| compound | symmetry | system | measured | theory | computed Eg (direct) [eV] |
|---|---|---|---|---|---|
| NbZrSrKO6 | No. 129 | (001) plane strained biaxially by +2.25% | - | HSE06@PBE | 2.959 |
| In5Cl9 | No. 167 | at 6 GPa | - | HSE06@PBE | 2.996 |
| Sc2AlBiO6 | R3 | -2% biaxial strain in the (0001) plane | - | PBE | 2.949 |
| PdLaKO3 | No. 12 | (010) plane strained biaxially by +0.8% | - | optB88-vdW | 0.874 |
| Mo2ZrO8 | No. 15 | biaxially strained by +3% in the (010) plane, cell otherwise fixed | - | HSE06@PBE | 4.631 |
| Ca2NBr | No. 166 | (0001) plane strained biaxially by +1.5% | - | PBE | 2.407 |
| WMoS2Se2 | P3m1 | -1% uniaxial strain along [11-20] | WMoS2Se2 (alloy, P63/mmc): optical gap = 1.74 eV (nanostructure, UV-Vis absorbance) | r²SCAN0 | 2.020 |
| Ca3AsSb | Pm-3m | on the lattice of Ca3AsBi | - | r²SCAN+rVV10 | 0.915 |
| Ga8Se5S3 | No. 8 | biaxially strained by -3.6% in the (100) plane, cell otherwise fixed | - | r²SCAN+D3(BJ) | 1.881 |
| AlGa2BN4 | No. 156 | - | - | PBEsol | 2.880 |
| TiHfS4 | No. 164 | [0001] axis strained uniaxially by +1.2% | - | HSE03 | 1.067 |
| MoSnO5 | No. 107 | at 1.5 GPa | - | HSE06@PBE | 3.679 |
| InBPSb | R3m | - | - | GW (G0W0 from PBEsol) | 1.191 |
| beta-SnS | - | +2.4% [001] uniaxial strain, lateral dimensions fixed | unstrained SnS (orthorhombic, Pnma): smallest direct gap = 1.3 eV (bulk) | HSE06@PBE | 1.101 |
| anatase-type ZrO2 | No. 141 | (001) plane strained biaxially by +1.5% | unstrained ZrO2 (monoclinic, P21/c): smallest direct gap = 5.3 eV (electron energy loss spectroscopy) | SCAN | 4.540 |
| Ti2HfPb3O9 | No. 65 | - | - | WC | 2.109 |
| anatase-type SnO2 | No. 141 | [001] axis strained uniaxially by +2% | unstrained SnO2 (P42/mnm): band gap = 3.6 eV (bulk) | LDA | 1.955 |
| Ca2ZrTiO6 | Fm-3m | - | - | HSE06 | 4.021 |
| Ir4AlLiO8 | No. 216 | - | - | r²SCAN | 1.417 |
| ideal β-cristobalite SiO2 | - | +2.4% [111] uniaxial strain, lateral dimensions fixed | unstrained SiO2 (P42/mnm): optical gap = 8.75 eV (single crystal, 290 K, optical absorption threshold) | HSE06@PBE | 7.018 |
| ZnSrOTe | No. 63 | - | - | HSEsol | 1.241 |
| KLaZr2O6 | I-42m | +2.4% biaxial strain in the (001) plane, other dimensions held | - | HSE06@PBE | 5.365 |
| SnZrBa2O6 | No. 123 | [100] axis strained uniaxially by +1% | unstrained BaZr0.5Sn0.5O3 (alloy, Pm-3m): band gap = 4.2 eV (UV-vis diffuse reflectance at room temperature) | PBEsol | 2.574 |
| GeSc2SeTe3 | Imm2 | - | - | revPBE | 0.435 |
| Sn3GeO8 | Cmmm | - | - | HSE06 | 2.260 |
| K3LiZn2S4 | Imm2 | at 5 GPa | - | PBEsol+D3(BJ) | 1.552 |
| Li2GeMoO6 | No. 148 | at 6 GPa | - | optB88-vdW | 2.651 |
| 2H-SiGe | - | - | - | HSEsol+SOC | 0.975 |
| TiZrHfSiO8 | No. 119 | (110) plane strained biaxially by -1% | - | HSE03 | 5.168 |
| GeSiO4 | No. 65 | +2% [100] uniaxial strain, lateral dimensions fixed | - | GW (G0W0 from PBE) | 4.798 |
| PbSi3C4 | P3m1 | -0.75% uniaxial strain along [11-20] | - | r²SCAN0 | 2.646 |
| NaAgClBr | R3m | - | - | PBE | 2.134 |